According to AM05, berthierite (FeSb2S4) (Pnma) has a mean atomic volume of 19.0 Å³/atom. When it is measured, the volume is 21.65 Å³/atom (diffraction).
According to SCAN, fluorite cadmium(II) fluoride (No. 225) has a mean atomic volume of 13.0 Å³/atom. In experiments on CdF2 (Fm-3m), the volume is 13.03 Å³/atom (diffraction).
At the DFT (r2SCAN) level, Na2ZnGe2S6 (No. 9) shows a mean atomic volume of 23.4 Å³/atom. As measured, Na2ZnGe2S6 (Cc) has a volume of 22.68 Å³/atom (293 K, diffraction).
At the hybrid DFT (HSE06) level, YB6 (yttrium hexaboride) (No. 221) shows a mean atomic volume of 9.7 Å³/atom.
At the PET-MAD (a learned potential that was trained on r2SCAN), at its own relaxed structure and not DFT's level, D022 niobium trialuminide shows a mean atomic volume of 15.8 Å³/atom.
According to revTPSS, NbBr5 (niobium pentabromide) (No. 2) (remark: it relaxed far from the starting structure) has a mean atomic volume of 51.2 Å³/atom. Experimentally, it has a volume of 30.28 Å³/atom (215 K, diffraction).
According to B3LYP, rutile lead(IV) oxide has a mean atomic volume of 14.4 Å³/atom. As measured, it has a volume of 13.87 Å³/atom (diffraction).
According to B3LYP, half-Heusler ErPdBi has a mean atomic volume of 25.5 Å³/atom.